Simulation summary

BrOSr in C2/m
functional: PET-MAD-S 1.6+D3(BJ) (machine-learned potential)
remark: without LO-TO splitting
highest-frequency Γ mode without LO–TO splitting: 882 cm-1

Au2CuPd5 in I4/mmm
functional: r2SCAN meta-GGA
ab-plane electron-phonon resistivity at 300 K: 5.248 uOhm cm
phonon-limited resistivity along the c axis at 300 K: 6.491 uOhm cm
electron-phonon mass enhancement parameter λ: 0.182
electronic MFP λe (T = 300 K): 19.93 nm

P2ScZr in C2/m
functional: HSE06 hybrid DFT
volume per atom: 18 Å³/atom

BaO in P63/mmc
functional: HSE06+BSE
n at 589 nm including e–h interaction: 2.086
measured: BaO (Fm-3m): refractive index = 1.98 (at 589.3 nm, 293 K)

orthorhombic GdO3Sc, uniaxially strained by -3% along [001]
functional: DFT (PBEsol)
remark: without LO-TO splitting
highest-frequency Γ mode without LO–TO splitting: 663 cm-1
measured: unstrained GdO3Sc (Pnma): highest zone-centre phonon = 669 cm⁻¹ (single crystal, polarized Raman scattering at room temperature)

Al3Cu3Pt2 in P-62m
functional: SevenNet-l3i5 (machine-learned potential)
Hill shear modulus: 31.03 GPa
aggregate Young's modulus Y (VRH): 85.23 GPa
stiffness matrix element C11: 158.4 GPa
stiffness matrix element C12: 112.4 GPa
stiffness matrix element C13: 79.22 GPa
stiffness matrix element C33: 155.9 GPa

Ag3AuTe2 in R32
functional: HSE06 hybrid DFT
calculated E_gap: 1.7 eV
measured: Ag3AuTe2 (cubic petzite, I4132): band gap = 0.58 eV (powder, 300 K, UV-Vis-NIR diffuse reflectance)

Cd2PbSTe2 in P3m1
functional: DFT (PBEsol)
formation energy per atom: -0.3 eV atom⁻¹

CoCuPd8 in Cmmm
functional: PBEsol+SOC
magnetization M: 0.4 μ_B/atom

BrNTi in R-3m
functional: GW (G₀W₀@r2SCAN)
calculated direct band gap: 2.293 eV

CaNiSn in P4/nmm
functional: DFT (PBEsol)
volume per atom: 22 Å³/atom

MgScCu2 in Fm-3m
functional: DFT (PBEsol)
room-temperature resistivity: 14 uOhm cm